Calculated properties

Task: estimate the SevenNet-l3i5 (machine-learned potential) result for Hg2Mn4Se5Te [#156].
Answer: c44 10.42 GPa, polycrystalline Poisson's ratio ν (Hill average) 0.399, aggregate compressional wave velocity VP 3.169 km s⁻¹, vt (polycrystal) 1.298 km s⁻¹ and elastic-constant Debye temperature TD 143.2 K

Q: What does MACE-MPA-0 (machine-learned potential) give for BaCaRuO4 [#107]?
A: The atomic volume is 14 Å^3/atom.

Task: estimate the PW91 result for rock-salt HfN [#225].
Answer: electronic density of states near the Fermi level (within about 0.2 eV) 0.299 states/eV per atom and mean Fermi speed 11.04 10⁵ m/s

Q: What does PBE0 give for MgGeN2 [#156] (+2% biaxial strain in the (0001) plane)?
A: The computed minimum direct band gap is 1.886 eV.
As measured, MgGeN2 (Pna21) has a band gap of 4.28 eV (film, optical transmittance).

Task: estimate the GGA-PBEsol result for alpha-Zn3P2.
Answer: lattice constant a 7.986 angstrom, lattice constant c 11.22 angstrom, D_calc 4.791 g/cm^3 and average nearest-neighbor distance 2.341 angstrom
Experiment gives it a = 8.097, c = 11.45 Å (tetragonal) and a density of 4.55 g/cm³ (tetragonal D5_9 type).

Q: What does r2SCAN meta-GGA give for PdPtNi6 [#25] (remark: doubtful: it includes the strain energy of another functional's geometry)?
A: The enthalpy of formation is 0.0 eV per atom.

Q: What does GGA-PBE give for Y2HfTiO7 [#8] (-3% biaxial strain in the (010) plane, other dimensions held) (remark: doubtful)?
A: The conduction-band effective mass is 5.12 mₑ.

Task: estimate the DFT-LDA result for SnS [#194].
Answer: electronic density of states near the Fermi level (within about 0.2 eV) 0.197 states/eV per atom, mean Fermi speed 6.667 10⁵ m/s and relative energy vs. the Cmcm polymorph 98.40 meV per atom